Calculated properties

formula	symmetry	case	functional	remark	calculated energy gap [eV]	expt.
Sc2Se2Te	Immm	under biaxial strain of +1% in the (100) plane	HSE06	-	1.5	-
Ba2Zn4AlGaCd2	Amm2	-	AM05	-	0.0	-
NaCaLuH6	P-6	-	r2SCAN+rVV10	-	3.6	-
Cd5S4Se	R3m	-	B3LYP	-	1.8	-
NOF	P212121	at 3 GPa	HSE06+D3(BJ)	doubtful: the cells may differ in a second way, such as a distortion that only some of them made, so their differences needn't come from the stated change	4.4	-
NbWTiC3	Cm	-	WC	-	0.0	-
Na2Ta2SeS3	P3m1	-	SCAN+rVV10	-	0.8	-
ordered HgS0.75Te0.25	Pmn2_1	-	HSE06	-	0.3	-
ordered Mg0.5Cd0.5Te	Pm	-	BLYP	-	0.8	-
In3GaAl2P4As2	Cm	-	HSE06	-	1.8	-
WAs2	C2/m	-	HSE06	-	0.0	-
MnAu5	P-62m	at p = 9 GPa	LDA	-	0.0	-
K2Li2ZrTe4	C222	-	B1WC	-	2.3	-
rhombohedral BaTiO3	-	uniaxially strained by +1.5% along [11-20], zero transverse strain	GLLB-SC	-	4.4	unstrained BaTiO3 (perovskite, P4mm): band gap = 3.3 eV (approximate)
Ga2PAs	P3m1	+0.5% biaxial strain in the (0001) plane	PBEsol	-	0.7	unstrained Ga2PAs (alloy, F-43m): band gap = 2.0 eV (300 K)
CdNiC2O6	R-3	under biaxial strain of -1% in the (0001) plane	sX-LDA	-	5.4	-
CdMg2S2Se	R3m	at p = 4 GPa	HISS	-	3.2	-
BaPdGe3	I4mm	-	HISS	-	0.0	-
Au2Zn	Cmc2_1	in the Au2Al lattice	HISS	-	0.0	-
AgNO3	P2_12_12	-	RS-DDH	-	4.2	-
Sr2CuO4	I4/mmm	at 8 GPa	PBEsol	-	0.0	-
Sc2S2Te	R3m	-	LDA (VWN)	doubtful: the gap is so narrow that the bands may be crossed or inverted	0.0	-
B1 AlN	-	under biaxial strain of -1.2% in the (001) plane	mBEEF	-	5.6	unstrained AlN (wurtzite, P63mc): band gap = 6.2 eV (300 K, direct)
LuScAu2O6	P2/m	+4.5% biaxial strain in the (100) plane	PBEsol	doubtful: the gap is so narrow that the bands may be crossed or inverted	0.0	-
Rh3Zn	P4/mmm	in the Cu3Zn lattice	LDA	-	0.0	-
GeSi2	I4_1/amd	at p = 0.5 GPa	TPSSh	-	1.0	-
Hf4PbGeAs6	I-42m	-	HSE06	-	0.0	-
In3Al2P2As3	R3m	-	HSE06	-	1.4	-
YScAl2N4	C2/m	+2.4% biaxial strain in the (010) plane, other dimensions held	HSE06	-	2.0	-
Zr2SiGe	Pmn21	-	HSE03	-	0.0	-
MoPt2	Immm	under biaxial strain of -1.6% in the (100) plane	HISS	-	0.0	-
Sc2RuIr	P4/mmm	-	LDA (VWN)	-	0.0	-